Simulation summary

r²SCAN+U predicts that orthorhombic Sr$_{4}$Mn$_{3}$O$_{10}$ [Cmce] has a calculated density of 5.24 g/cm^3 and an energy above the convex hull of competing phases of 4 meV/atom.

r2SCAN meta-GGA predicts that orthorhombic Al$_{5}$RhTe$_{3}$O$_{18}$ [Cmm2] has a formation energy from the elements of -2.14 eV atom⁻¹.

r2SCAN meta-GGA gives the D03 TaW$_{3}$(211) surface an electron work function of 4.18 eV.

r²SCAN+U gives Rb3MoO4 [P21/c] a V/N of 20.9 Å3/atom.

r²SCANh gives LaAg2Ti2NbO9 [Fmmm] a formation energy from the elements of -2.73 eV atom⁻¹.

r2SCAN meta-GGA gives Sr3LaO4 [P4/nmm] a smallest principal plasma frequency ħω_p of 0.01 eV, an intermediate-to-maximum principal plasma frequency ratio of 1, a solar absorptance of a flat surface of 68 %, a visible light transmittance of a film 10 nm thick of 90 %, a Q$_{LSP}$ (−ε′/ε″) at 633 nm of 0.04 and a reflectance at 633 nm of 16 %.

r²SCAN+rVV10 gives tetragonal Cs$_{3}$Bi$_{2}$Sb$_{5}$ [P4$_{1}$] a modulus of rigidity of 4 GPa and a Young's modulus (Y) of 10 GPa.

r²SCAN+rVV10 predicts that Sr3YBi3 [P213] has a calculated density of 6.69 g/cm^3, an energy above the convex hull of competing phases of -6 meV/atom and a cohesive energy per atom of 3.67 eV atom⁻¹.

r²SCAN+rVV10 predicts that the trigonal W$_{2}$Se$_{3}$S(11$\bar{2}$0) surface [P3m1] has a surface energy σ of 1.83 J m⁻².

r2SCAN meta-GGA predicts that orthorhombic KInSb$_{3}$P [Pnma] (temperature: 300) has a κ$_{ph}$ ∥ c (300 K, BTE, r2SCAN) of 0.79 W/m·K.

r2SCAN meta-GGA predicts that Nb2GaSi3 [Amm2] has a formation energy from the elements of -0.43 eV atom⁻¹.

DFT (PBEsol) predicts that LaLu3Ti4O14 [R32] has a calculated density of 6.91 g/cm^3 and an energy above the convex hull of competing phases of 31 meV/atom.

r²SCAN, from the Fermi surface gives monoclinic Mg$_{4}$Ti$_{5}$N$_{9}$ [C2/m] a mean plasma energy ħω_p of 2.62 eV.

r2SCAN meta-GGA predicts that SmLu3Al2O9 [P21/c] has a calculated density of 7.28 g/cm^3 and an energy above the convex hull of competing phases of 42 meV/atom.

r2SCAN meta-GGA predicts that orthorhombic SiO$_{2}$ [Fdd2] has a magnetic moment per atom of 0.00 μ_B/atom.

HSE06 hybrid DFT predicts that hexagonal NF$_{3}$ [P6$_{3}$mc] has a calculated direct band gap of 9.19 eV.

r²SCAN+rVV10 predicts that cubic RuC [F$\bar{4}$3m] has a K$_{0}$ of 281 GPa.

r2SCAN meta-GGA gives HgZn2Sb3 [Pbca] a K$_{0}$ of 51 GPa.

r2SCAN meta-GGA predicts that monoclinic Ba$_{2}$InNpS$_{6}$ [P2$_{1}$/c] has a maximum local moment m$_{max}$ of 2.34 Bohr magnetons, a saturation magnetization of 0.09 T and a FM stabilisation energy against the most favourable competing order of 11 meV per magnetic atom.

r2SCAN meta-GGA gives monoclinic RbIrNbO$_{6}$ [Cm] a maximum local moment m$_{max}$ of 1.00 Bohr magnetons, a saturation magnetization of 0.00 T and a FM stabilisation energy against the most favourable competing order of -19 meV per magnetic atom.

HSE06 hybrid DFT gives antifluorite Na$_{2}$O a calculated direct band gap of 3.50 eV.

anisotropic Eliashberg theory in r²SCAN predicts that monoclinic Hf$_{5}$NbN$_{6}$ [C2/m] has a T$_{c}$ (anisotropic Eliashberg, r2SCAN) of 13.1 K.

r2SCAN meta-GGA predicts that the orthorhombic MgAu$_{2}$O$_{4}$(110) surface [C222$_{1}$] has an ionization potential of 6.16 eV.

ensemble Monte Carlo (on r²SCAN's valleys corrected by HSE06, with an input set by hand) predicts that tetragonal LiCuIn$_{2}$Te$_{4}$ [I$\bar{4}$] (bands: hse06, direction: fastest, kelvin: 300, field: 100, length: 50, height: 0.5) (remark: with an input chosen by hand) has a peak electron drift velocity of 1.22 10⁷ cm/s, a field E at which electron v$_{d}$ reaches 90% of v$_{max}$ of 10 kV/cm, a field E$_{peak}$ of maximum electron drift velocity of 14 kV/cm, a percentage fall in electron velocity from its maximum on doubling the field of 25 %, a v$_{drift}$ (electrons, F = 100 kV/cm) of 0.49 10⁷ cm/s and an average carrier energy for electrons under a 100 kV/cm applied field of 0.689 eV.

Experiment gives BiTeI (P3m1) a thermal conductivity of 1 W/(m K) (polycrystal, 300 K, less the electrons' part, laser flash with Dulong-Petit heat capacity). r²SCAN+rVV10 gives cubic BiTeI [F$\bar{4}$3m] (temperature: 300) a κ$_{ph}$ ∥ c (300 K, BTE, r2SCAN) of 0.83 W/m·K.

r2SCAN meta-GGA gives the (110) surface of CdAs2 [C2221] a surface energy σ of 0.31 J m⁻².

Experimentally, HfGeTe4 (orthorhombic, Cmc21) has a density of 7.35 g/cm³ (113 K, X-ray density). rev-vdW-DF2 predicts that monoclinic HfGeTe$_{4}$ [P2$_{1}$/m] has a calculated density of 6.42 g/cm^3 and an energy above the convex hull of competing phases of 27 meV/atom.

HSE06 hybrid DFT gives VOF [Pnma] (temperature: 300) a four-phonon scattering rate normalized to the total rate for heat-carrying phonons at 300 K (BTE at the HSE06 level) of 4.1 % and a phonon mean free path at 50% cumulative lattice thermal conductivity at 300 K (BTE, HSE06) of 35.2 nm.

r2SCAN meta-GGA gives tetragonal TiGa$_{3}$ [I4/mmm] a V/N of 15.4 Å3/atom.

r²SCAN, with HSE06's ε∞ gives orthorhombic YTiRuO$_{6}$ [Pna2$_{1}$] a wavenumber of the highest vibrational mode at the Brillouin zone center with TO–LO splitting of 826 cm^-1.

r2SCAN meta-GGA predicts that triclinic Ga$_{11}$Ti$_{2}$V$_{11}$O$_{48}$ [P1] has a formation energy from the elements of -2.38 eV atom⁻¹.

r²SCAN+rVV10 gives rhombohedral ZnBeSe$_{2}$ [R3m] a V/N of 19.7 Å3/atom.